DFT results

Q: What does PBEsol give for cubic strontium nickel oxide (Sr2NiO4) in Fd-3m, No. 227?
A: The magnetic moment is 0.57 μB per atom.

Q: What does r²SCAN+D3(BJ)-ATM give for monoclinic C10H4Cl2N4S4 in P21/c, No. 14?
A: The V/N is 14.0 Å3/atom.
Experiment gives it a volume of 14.43 Å³/atom (293 K, diffraction).

Task: estimate the LDA result for trigonal Ru-Ag-Cu compound RuAg4Cu5 in P3m1, No. 156 (remark: doubtful: it includes the strain energy of another functional's geometry).
Answer: E_form 0.20 eV atom⁻¹

Q: What does r2SCAN give for rhombohedral Al7NP6 in R3m, No. 160 (fixed Ga7NP6 cell)?
A: The effective mass of electrons is 0.35 m_0.